As measured, ScBO3 (R-3c) at ambient pressure has a volume of 9.93 Å³/atom (diffraction). PBE predicts that calcite-type ScBO3 (R-3c) (at 1.5 GPa) has a volume of 10.2 Å³/atom.
rev-vdW-DF2 gives Pb₃SnO₄ (No. 99) a volume of 19.9 Å³/atom.
PBE gives Hf2VC3 (C2/m) (+2% uniaxial strain along [010]) a volume of 11.5 Å³/atom.
As measured, unstrained K2TiCl6 (Fm-3m) has a volume of 26.08 Å³/atom (diffraction). PET-OMAD-S (machine-learned potential) gives vacancy-ordered double perovskite K₂TiCl₆ (No. 225) (-0.8% uniaxial strain along [110]) a volume of 25.5 Å³/atom.
PBEsol predicts that ScAlN2 (P3m1) has a volume of 12.3 Å³/atom.
PBE gives ordered Sn₀.₅Ge₀.₅Si₂N₄ (No. 6) a volume of 11.9 Å³/atom.
PBEsol predicts that Cd₂AsBr (No. 156) (-0.5% biaxial strain in the (0001) plane) has a volume of 30.3 Å³/atom.
PET-MAD-S 1.6 (machine-learned potential) gives TiW (No. 65) (+3.6% uniaxial strain along [001]) a volume of 16.3 Å³/atom.
PET-OMAD-S (machine-learned potential) gives Ni4SiGe3 (Pm) (+1% biaxial strain in the (001) plane) a volume of 12.9 Å³/atom.
Measurements on YbMn2Sb2 (P-3m1) find a volume of 26.35 Å³/atom (diffraction). PBEsol gives YbMn₂Sb₂ (No. 164) a volume of 23.7 Å³/atom.
PET-OMAD-S (machine-learned potential) gives PdPtGeSi (No. 6) (at 2.5 GPa) a volume of 15.1 Å³/atom.
PET-OMat-S (machine-learned potential) gives PtPdSi₂ (No. 31) (+1.6% biaxial strain in the (001) plane) a volume of 15.5 Å³/atom.